DFT results

| Compound | Symmetry | System | Method | Remark | Result | experiment |
|---|---|---|---|---|---|---|
| tetragonal ZrNbN2 | P4/mmm | +1.5% uniaxial strain along [100] | PBE | - | unit-cell edge length c 4.507 Å; ρ_calc 7.653 g/cm^3; mean NN distance 2.253 Å; shortest bond length from Nb to its first coordination sphere 2.253 Å; largest Nb–ligand distance in the first coordination shell 2.260 Å; strain averaged over the two transverse directions -0.461 % | - |
| hexagonal HfNbN2 | P-6m2 | +2% uniaxial strain along [11-20] | PBEsol | - | unit-cell edge length c 5.481 Å; ρ_calc 11.29 g/cm^3; mean NN distance 2.203 Å; shortest bond length from Nb to its first coordination sphere 2.191 Å; largest Nb–ligand distance in the first coordination shell 2.215 Å; strain averaged over the two transverse directions -0.473 % | - |
| InI3O9 | P63 | - | PBEsol | doubtful | unit-cell edge length c 5.179 Å | a = 9.541, c = 5.266 Å (293 K, diffraction) |
| tetragonal EuPd2Sn2 | P4/nmm | -1.5% biaxial strain in the (100) plane | PBEsol | - | unit-cell edge length c 10.53 Å; ρ_calc 9.218 g/cm^3; mean NN distance 2.754 Å; shortest bond length from Eu to its first coordination sphere 3.379 Å; largest Eu–ligand distance in the first coordination shell 3.563 Å; out-of-plane strain ε⊥ for the (100) orientation 1.656 % | unstrained EuPd2Sn2 (P4/nmm): a = 4.624, c = 10.458 Å (single crystal, single-crystal X-ray diffraction) |
| tetragonal Sr2ZnN2 | I4/mmm | +1% biaxial strain in the (100) plane | PBEsol | - | unit-cell edge length c 12.84 Å; ρ_calc 4.725 g/cm^3; mean NN distance 2.118 Å; shortest bond length from Zn to its first coordination sphere 1.832 Å; largest Zn–ligand distance in the first coordination shell 1.832 Å; out-of-plane strain ε⊥ for the (100) orientation -0.559 % | unstrained Sr2ZnN2 (I4/mmm): a = 3.857, c = 12.935 Å (diffraction) |
| hexagonal Zr2Al3C4 | P63/mmc | +2% uniaxial strain along [11-20] | PBE | - | unit-cell edge length c 22.20 Å; ρ_calc 4.701 g/cm^3; mean NN distance 2.116 Å; shortest bond length from Al to its first coordination sphere 1.950 Å; largest Al–ligand distance in the first coordination shell 2.077 Å; strain averaged over the two transverse directions -0.429 % | Zr2Al3C4 (P63/mmc): c = 22.2 Å (film, X-ray diffraction); unstrained Zr2Al3C4 (P63mc): density = 4.73 g/cm³ (ceramic) |
| tetragonal CoNiCu | I4mm | +1% biaxial strain in the (100) plane | PBEsol | - | unit-cell edge length c 10.69 Å; ρ_calc 9.242 g/cm^3; mean NN distance 2.428 Å; shortest bond length from Co to its first coordination sphere 2.418 Å; largest Co–ligand distance in the first coordination shell 2.536 Å; out-of-plane strain ε⊥ for the (100) orientation -0.642 % | - |
| hexagonal tungsten disulfide | P63/mmc | +2% uniaxial strain along [11-20] | PBE+D3(BJ) | - | unit-cell edge length c 12.11 Å; ρ_calc 7.772 g/cm^3; mean NN distance 2.402 Å; shortest bond length from W to its first coordination sphere 2.402 Å; largest W–ligand distance in the first coordination shell 2.418 Å; strain averaged over the two transverse directions -0.342 % | unstrained WS2 (hexagonal, P63/mmc): density = 7.55 g/cm³ (x-ray); unstrained WS2 (tungstenite, P63/mmc): a = 3.154, c = 12.362 Å |
| orthorhombic Mn2GaAl | Pmmm | no spin | PBE | doubtful | unit-cell edge length c 5.783 Å | - |
| omega-tungsten diboride | - | +1% biaxial strain in the (10-10) plane | PBE | - | unit-cell edge length c 14.21 Å; ρ_calc 12.12 g/cm^3; mean NN distance 1.942 Å; shortest bond length from B to its first coordination sphere 1.736 Å; largest B–ligand distance in the first coordination shell 1.864 Å; out-of-plane strain ε⊥ for the (10-10) orientation -0.542 % | unstrained WB2 (P63/mmc): a = 2.986, c = 13.887 Å (polycrystal, Guinier X-ray powder diffraction); unstrained WB2 (hexagonal): density = 12.75 g/cm³ |
| hexagonal Li6PAs | P-6m2 | +4.5% biaxial strain in the (10-10) plane | PBE | - | unit-cell edge length c 8.048 Å; ρ_calc 1.827 g/cm^3; mean NN distance 2.561 Å; shortest bond length from As to its first coordination sphere 2.490 Å; largest As–ligand distance in the first coordination shell 2.931 Å; out-of-plane strain ε⊥ for the (10-10) orientation -1.106 % | - |
| α-zinc phosphide | P42/nmc | +2% biaxial strain in the (100) plane | PBEsol | - | unit-cell edge length c 11.44 Å; ρ_calc 4.659 g/cm^3; mean NN distance 2.354 Å; shortest bond length from Zn to its first coordination sphere 2.311 Å; largest Zn–ligand distance in the first coordination shell 2.602 Å; out-of-plane strain ε⊥ for the (100) orientation -1.182 % | unstrained Zn3P2 (P42/nmc): density = 4.55 g/cm³ (288 to 298 K); unstrained Zn3P2 (tetragonal, P42/nmc): a = 8.097, c = 11.45 Å |
| trigonal selenium | P3221 | -0.75% uniaxial strain along [11-20] | r²SCAN+D3(BJ) | - | unit-cell edge length c 5.026 Å; ρ_calc 4.871 g/cm^3; mean NN distance 2.384 Å; shortest bond length from Se to its first coordination sphere 2.384 Å; largest Se–ligand distance in the first coordination shell 2.384 Å; strain averaged over the two transverse directions 0.214 % | unstrained Se (gray, P3121): a = 4.36, c = 4.95 Å (298 K); unstrained Se (grey, P3121): density = 4.8 g/cm³ (298 K) |
| tetragonal WCoCuAl | P4mm | +1% uniaxial strain along [100] | r2SCAN | - | unit-cell edge length c 6.428 Å; ρ_calc 10.90 g/cm^3; mean NN distance 2.465 Å; shortest bond length from Cu to its first coordination sphere 2.474 Å; largest Cu–ligand distance in the first coordination shell 2.825 Å; strain averaged over the two transverse directions -0.369 % | - |
| 6H-SiC | P63mc | -1% biaxial strain in the (10-10) plane | PBE | - | unit-cell edge length c 15.03 Å; ρ_calc 3.229 g/cm^3; mean NN distance 1.882 Å; shortest bond length from C to its first coordination sphere 1.882 Å; largest C–ligand distance in the first coordination shell 1.892 Å; out-of-plane strain ε⊥ for the (10-10) orientation 0.334 % | unstrained SiC (6H, P63mc): density = 3210 kg/m³ (300 K); unstrained SiC (moissanite, P63mc): a = 3.08, c = 15.07 Å (6 formula units per cell) |
| PtMoSe2Te2 | P-6m2 | - | rev-vdW-DF2 | doubtful | unit-cell edge length c 13.41 Å | - |
| tetragonal CaMnBi2 | P4/nmm | +2.4% biaxial strain in the (100) plane | PBEsol | - | unit-cell edge length c 10.78 Å; ρ_calc 7.957 g/cm^3; mean NN distance 3.015 Å; shortest bond length from Ca to its first coordination sphere 3.348 Å; largest Ca–ligand distance in the first coordination shell 3.649 Å; out-of-plane strain ε⊥ for the (100) orientation -1.970 % | unstrained CaMnBi2 (P4/nmm): a = 4.5, c = 11.08 Å (diffraction) |
| trigonal Zr10AlPb6Sn | P-31m | +2.25% uniaxial strain along [11-20] | r2SCAN | - | unit-cell edge length c 5.958 Å; ρ_calc 9.252 g/cm^3; mean NN distance 2.935 Å; shortest bond length from Pb to its first coordination sphere 3.033 Å; largest Pb–ligand distance in the first coordination shell 3.829 Å; strain averaged over the two transverse directions -0.519 % | - |
| RuFe2Pd | P4/mmm | +1.5% biaxial strain in the (100) plane | PBEsol | not the ground state | unit-cell edge length c 5.972 Å; ρ_calc 10.15 g/cm^3; mean NN distance 2.548 Å; shortest bond length from Fe to its first coordination sphere 2.525 Å; largest Fe–ligand distance in the first coordination shell 3.144 Å; out-of-plane strain ε⊥ for the (100) orientation -2.546 % | - |
| trigonal InGa3Se2S2 | P3m1 | +2.4% biaxial strain in the (10-10) plane | PBE+D3(BJ) | - | unit-cell edge length c 16.27 Å; ρ_calc 4.514 g/cm^3; mean NN distance 2.454 Å; shortest bond length from S to its first coordination sphere 2.386 Å; largest S–ligand distance in the first coordination shell 2.517 Å; out-of-plane strain ε⊥ for the (10-10) orientation -0.867 % | - |
| tetragonal palladium(II) selenide | P42/m | +2% uniaxial strain along [100] | PBEsol | - | unit-cell edge length c 6.884 Å; ρ_calc 7.850 g/cm^3; mean NN distance 2.436 Å; shortest bond length from Pd to its first coordination sphere 2.428 Å; largest Pd–ligand distance in the first coordination shell 2.464 Å; strain averaged over the two transverse directions -0.766 % | unstrained PdSe (B34, P42/m): a = 6.73, c = 6.91 Å; unstrained PdSe (P42/m): density = 7.8 g/cm³ |
| CuInO2 | R3m | at 1.5 GPa | PBE | doubtful | unit-cell edge length c 16.07 Å | - |
| tetragonal zirconium silicate | I41/amd | +1.5% biaxial strain in the (100) plane | PBE | - | unit-cell edge length c 6.115 Å; ρ_calc 4.433 g/cm^3; mean NN distance 1.731 Å; shortest bond length from Si to its first coordination sphere 1.648 Å; largest Si–ligand distance in the first coordination shell 1.651 Å; out-of-plane strain ε⊥ for the (100) orientation -0.801 % | ZrSiO4 (zircon, I41/amd): a = 6.604, c = 5.979 Å (powder, synthetic, undoped, X-ray diffraction); unstrained ZrSiO4 (zircon, I41/amd): density = 4.6 g/cm³ (pycnometry) |
| SrAuBi | P63/mmc | +1% biaxial strain in the (10-10) plane | PBE | - | unit-cell edge length c 8.987 Å; ρ_calc 8.752 g/cm^3; mean NN distance 3.078 Å; shortest bond length from Bi to its first coordination sphere 2.827 Å; largest Bi–ligand distance in the first coordination shell 2.835 Å; out-of-plane strain ε⊥ for the (10-10) orientation -0.676 % | unstrained SrAuBi (P63/mmc): a = 4.795, c = 8.677 Å (diffraction) |